Calculated properties

Within DFT-LDA, TiZrSi2 (#31) is found to have a density of states within about 0.2 eV of the Fermi energy of 0.312 states/eV per atom. Within DFT (PBE), Ni4Pt2FeMn (#12) (under uniaxial strain of +1.5% in the [001] direction) is found to have a density of states within about 0.2 eV of the Fermi energy of 0.706 states/eV per atom, a spin polarisation of the electronic states near the Fermi level of -42.17 %, a maximum site-projected spin moment of 3.420 Bohr magnetons, an E_strained − E_unstrained of 2.043 meV atom⁻¹ and a stress along the uniaxial loading direction (positive for tension) of 3.651 GPa. Ga2RuLi (#225) was studied in DFT (PBE), where its density of states within about 0.2 eV of the Fermi energy equals 0.427 states/eV per atom and its average band velocity magnitude at E_F equals 7.010 10⁵ m/s. Within DFT (PBE), B31 nickel monosilicide (+3% biaxial strain in (001), no Poisson relaxation) is found to have a density of states within about 0.2 eV of the Fermi energy of 0.274 states/eV per atom, an E_strained − E_unstrained of 25.70 meV atom⁻¹ and an average in-plane stress (tensile positive) of 10.36 GPa. Mo3NbTaW (#35) was studied in DFT (PBEsol), where its density of states within about 0.2 eV of the Fermi energy equals 0.512 states/eV per atom. GeIn2S2Te2 (#160) was studied in DFT-LDA, where its density of states within about 0.2 eV of the Fermi energy equals 0.496 states/eV per atom. Zn7Li (#187) was studied in DFT (PBE), where its density of states within about 0.2 eV of the Fermi energy equals 0.198 states/eV per atom. NiCdCu3Se4 (#215) was studied in DFT (PBE) (remark: doubtful), where its density of states within about 0.2 eV of the Fermi energy equals 0.773 states/eV per atom. cubic double perovskite MoMnSr2O6 was studied in LAK, where its density of states within about 0.2 eV of the Fermi energy equals 0.326 states/eV per atom, its spin polarisation of the electronic states near the Fermi level equals 6.99 % and its maximum site-projected spin moment equals 4.075 Bohr magnetons. In the lab, MoMnSr2O6 (P21/c) shows an ordered moment of 4.17 μB (for Mn, 1.8 K, neutron powder diffraction). Bi (bismuth) (#129) (pressure: 1 GPa) was studied in DFT (PBEsol), where its density of states within about 0.2 eV of the Fermi energy equals 0.550 states/eV per atom. Ta6FeNi (Pm-3) was studied in DFT (PBE), where its density of states within about 0.2 eV of the Fermi energy equals 0.719 states/eV per atom. Within DFT (PBEsol), Hg2O (Pn-3m) (on the lattice of Ag2O) is found to have a density of states within about 0.2 eV of the Fermi energy of 0.394 states/eV per atom.